Calculated properties

Crystal  Space group  Case  Theory  Remark  Computed band gap [eV]  measured
Mg2CuNiGe2  Ibam  (010) surface, 6.2 Å film  HSE06  -  0.00  -
Hf2MnB2  P4/mbm  (101) surface plane, slab thickness = 5.8 Å  PBEsol+DMFT  -  0.00  -
Sn3Se4  R-3m  two-dimensional crystal, 1-layer  HSE12s  -  0.00  -
baddeleyite-type HfO2  -  (100) surface plane, slab thickness = 15.1 Å  r2SCAN+SOC  -  4.27  bulk HfO2 (P21/c): band gap 5.9 eV
BaAl2Si2  I4/mmm  (101) surface plane, slab thickness = 4.0 Å  HSE06  doubtful  0.26  -
BaWN3  C2/m  (010) surface plane, slab thickness = 5.8 Å  r2SCAN  -  0.98  -
Na3CoO2  P4_2/mnm  (100) surface plane, slab thickness = 13.9 Å  HSE06  -  1.91  -
Nb6Mn5Ru  Immm  (001) surface, 6.5 Å film  HSE06  -  0.00  -
HgAsP  R3m  -  HSE06  -  0.57  -
GdLuO3  Pnma  (001) surface plane, slab thickness = 8.4 Å  HISS  -  5.10  -
Sc3IrRh2Sn3  P-62m  (10-10) surface plane, slab thickness = 12.8 Å  HSE06  -  0.00  -
CdBeZnHgTe4  I-4  -  HSE06  -  1.75  -
Cs2SCl4Br2  I4/mmm  (100) surface plane, slab thickness = 11.1 Å  HSE03  -  2.75  -
GaAlNSb  Cc  (010) surface plane, slab thickness = 7.5 Å  optB88-vdW  -  0.55  -
SrCo2Ga2  P4/nmm  (100) surface, 4.2 Å film  PBEsol+SOC  -  0.00  -
BaGe7P12  R-3  -  HSE06  -  1.64  band gap 1.6 eV (powder, diffuse reflectance)